First-principles data

Q: What does r²SCAN give for CdMgSSe (P-4m2)?
A: The atomic volume is 26 Å^3/atom.

Task: estimate the r²SCAN result for Pt3Pd2Cu (P-3m1).
Answer: atomic volume 15 Å^3/atom

As measured, SiO2 (C2221) at ambient pressure has a volume of 15.08 Å³/atom (diffraction).
Q: What does r²SCAN give for SiO2 (#20) (at 2 GPa)?
A: The atomic volume is 14 Å^3/atom.

Q: What does r²SCAN give for V4NiGaC2 (#187)?
A: The atomic volume is 11 Å^3/atom.

Task: estimate the HSE result for Ag2PbSnCl6 (R3).
Answer: atomic volume 29 Å^3/atom

Task: estimate the r²SCAN result for K3P (#191).
Answer: atomic volume 47 Å^3/atom

Task: estimate the r2SCAN+SOC result for HfV2Rh9 (#164).
Answer: atomic volume 14 Å^3/atom

Task: estimate the PET-OMat-S (machine-learned potential) result for AuAlSe2 (#15).
Answer: atomic volume 23 Å^3/atom